Computed values

Task: estimate the PBEsol+DMFT result for orthorhombic Ti₂AuB₂ (Cmmm).
Answer: largest screened d-shell local moment in the paramagnetic phase 0.054 Bohr magnetons, maximum equal-time d-shell moment 1.589 Bohr magnetons and quasi-particle mass in units of the bare band mass 1.114

Task: estimate the DFT-PBEsol result for trigonal RbNaZn₂Sb₂ (P-3m1).
Answer: C13 10.73 GPa, C33 24.09 GPa, C44 13.55 GPa, Poisson's ratio (Voigt–Reuss–Hill average) 0.212, isotropic aggregate VP 3.422 km s⁻¹ and transverse elastic wave velocity in the polycrystal 2.070 km s⁻¹

Q: What does rVV10 give for trigonal Sr₂SeI₂ (P-3m1)?
A: The C13 is 13.38 GPa, the C33 is 29.47 GPa, the C44 is 8.58 GPa and the Poisson's ratio (Voigt–Reuss–Hill average) is 0.285.

Task: estimate the DFT-HSE06 result for orthorhombic CaLaIrCu (Amm2).
Answer: calculated energy gap 0.00 eV

Task: estimate the DFT-r2SCAN result for rhombohedral CdAlAsSe (R3m) (-1% (0001) biaxial strain).
Answer: E_strained − E_unstrained 2.106 meV per atom and avg. in-plane stress (+ = tension) -1.240 GPa

In experiments on unstrained MnN (theta-MnN, tetragonally distorted NaCl type, I4/mmm), the ordered moment is 3.3 μB (for Mn, 300 K, neutron powder diffraction).
Task: estimate the DFT-r2SCAN result for tetragonal MnN (uniaxial strain ε = -1.5% along [110]).
Answer: density of electronic states g(E) within roughly 0.4 eV on either side of the Fermi level 0.300 states/eV per atom, maximum zone-centre phonon frequency ω_max of the modelled cell 548.8 cm-1, maximum local spin moment 3.434 Bohr magnetons, E_strained − E_unstrained 1.638 meV per atom and uniaxial tensile stress (negative in compression) -4.303 GPa

Measurements on SiS2 (Ibam) find a = 5.564 Å (structure determination, on the paper's own axes). Measurements on unstrained SiS2 (orthorhombic, Ibam) find a density of 2.02 g/cm³.
Q: What does HSE06+D3 give for orthorhombic SiS₂ (uniaxial strain ε = -1.5% along [100])?
A: The cell parameter a is 5.481 Å, the b is 10.25 Å, the c lattice constant is 5.533 Å, the theoretical density is 1.970 g cm⁻³, the average nearest-neighbor distance ⟨dNN⟩ is 2.125 Å and the shortest bond length from Si to its first coordination sphere is 2.125 Å.

Q: What does DFT-r2SCAN give for monoclinic AlGa₃S₄ (C2)?
A: The theoretical density is 3.587 g cm⁻³, the average nearest-neighbor distance ⟨dNN⟩ is 2.308 Å, the cell parameter a is 6.452 Å, the b is 8.681 Å, the c lattice constant is 6.454 Å and the lattice angle β of the conventional cell is 111.0 °.

Task: estimate the PET-OMat-S (machine-learned potential) result for hexagonal BaPtZn (P6₃/mmc) (uniaxial strain ε = +1% along [11-20]).
Answer: lowest ω_opt(Γ) (< 0 if imaginary) 44.41 cm-1

Task: estimate the mBEEF result for cubic Hf₄GeSn₃ (P-43m).
Answer: E_f 0.69 eV per atom

Q: What does DFT-PBEsol give for Ruddlesden-Popper Sr₃Fe₂O₆ (+3% shear, axes [001] and [110]) (remark: not the ground state)?
A: The lowest ω_opt(Γ) (< 0 if imaginary) is 87.86 cm-1.

Q: What does DFT-r2SCAN give for monoclinic Ba₂CuAgCd₂S₅ (Cm) (+2.25% (001) biaxial strain)?
A: The atomic volume is 24.3 Å3/atom.

Q: What does revTPSS give for tetragonal Ag₂CdTiTe₄ (I-42m) (remark: doubtful)?
A: The average electron effective mass is 0.85 mₑ.

Q: What does DFT-PBEsol give for tetragonal BaCdIn₃ (I-4m2) (+2% [100] uniaxial strain, lateral dimensions fixed)?
A: The calculated energy gap is 0.00 eV.

Q: What does DFT-PBEsol give for tetragonal GeTiN₂O (I4mm)?
A: The atomic volume is 13.8 Å3/atom.

Q: What does AM05 give for hexagonal Sr₂Zn₂Sb₂O (P6₃/mmc)?
A: The E_f is -1.13 eV per atom.

Q: What does DFT-PBEsol give for rhombohedral InAl₃P₂As₂ (R3m) (under an applied pressure of 6 GPa)?
A: The atomic volume is 21.3 Å3/atom.

Q: What does DFT-PBEsol give for NaLuRuH6 (F-43m)?
A: The lowest ω_opt(Γ) (< 0 if imaginary) is 142.9 cm-1, the average high-frequency dielectric constant is 5.623, the polarization-averaged long-wavelength refractive index is 2.371 and the signed birefringence (nε − nω) is 0.000.

Q: What does BEEF-vdW give for tetragonal BaNiSi (P4/nmm)?
A: The atomic volume is 27.4 Å3/atom.

In the lab, TiO2 (P42/mnm) shows a volume of 10.39 Å³/atom (300 K, diffraction).
Q: What does PET-MAD-S 1.6+D3(BJ) (machine-learned potential) give for rutile TiO₂?
A: The atomic volume is 10.3 Å3/atom.

Task: estimate the TASK result for rhombohedral In₂Al₃As₄Sb (R3m).
Answer: hole eff. mass (directional harmonic avg.) 0.251 mₑ

Task: estimate the DFT-PBEsol result for BaCaCuAg (Amm2).
Answer: density of electronic states g(E) within roughly 0.2 eV on either side of the Fermi level 0.642 states/eV per atom, average vF 4.341 10⁵ m/s, isotropic shear modulus μ (Hill approximation) 13.73 GPa, Young's modulus (Voigt–Reuss–Hill average) 35.72 GPa, direction-averaged Drude plasma frequency 3.790 eV and ρ × λ (directional average) 17.62 10⁻¹⁶ Ω m²

Q: What does vdW-DF-cx give for monoclinic Y₄ZrNbZn₆ (C2/m)?
A: The atomic volume is 19.7 Å3/atom.

Task: estimate the HSEsol result for trigonal AuCuCoSn (P3m1) (remark: without LO-TO splitting).
Answer: top zone-centre optical mode 276 cm-1

Task: estimate the DFT-HSE06 result for orthorhombic Ni₅Tl (Cmmm) (remark: doubtful: the cell isn't fully relaxed).
Answer: net magnetic moment μ 0.64 μ_B/atom

Task: estimate the DFT-PBEsol result for trigonal Li₃Nb₂BiO₉ (P-3m1).
Answer: average electron effective mass 0.42 mₑ

Task: estimate the HSE03 result for monoclinic MgAgGaTe₃ (Cm).
Answer: lowest ω_opt(Γ) (< 0 if imaginary) 34.85 cm-1

Q: What does MACE-MPA-0 (machine-learned potential) give for monoclinic Pb₂CdSnSe₄ (P2/m)?
A: The E_f is -0.51 eV per atom.

Q: What does rVV10 give for HfMoPtS6 (P3m1)?
A: The atomic volume is 20.3 Å3/atom.

Q: What does DFT-PBEsol give for MnGeAl (P4/nmm) (on the lattice of MnCoAl)?
A: The average nearest-neighbor distance ⟨dNN⟩ is 2.389 Å and the average Ge-site bond length (14 nearest neighbors) is 2.723 Å.

Task: estimate the MACE-MPA-0+D3(BJ) (machine-learned potential) result for tetragonal AcAgOS (P4/nmm) (same cell size and shape as AcAgOSe).
Answer: lowest ω_opt(Γ) (< 0 if imaginary) 33.71 cm-1

Q: What does rev-vdW-DF2 give for trigonal Mg₂Hf₄CN (P-3m1)?
A: The E_f is -0.78 eV per atom.